Computed values

When NaH4N3C3O4 in P-1 (+2% uniaxial strain along [001]) is calculated with PET-MAD-S 1.6+D3(BJ) (machine-learned potential), the atomic volume is 9.6 Å3/atom. When unstrained NaH4N3C3O4 (P-1) is measured, the volume is 9.97 Å³/atom (296 K, diffraction).

When LuGa$_{2}$AlO$_{6}$ in No. 146 is calculated with r2SCAN, the c$_{13}$ is 109.7 GPa, the c$_{33}$ is 292.7 GPa, the c$_{44}$ is 83.42 GPa, the Poisson's ratio (Hill) is 0.302, the isotropic aggregate V$_{P}$ is 6.696 km s⁻¹ and the shear sound speed (polycrystalline) is 3.567 km s⁻¹.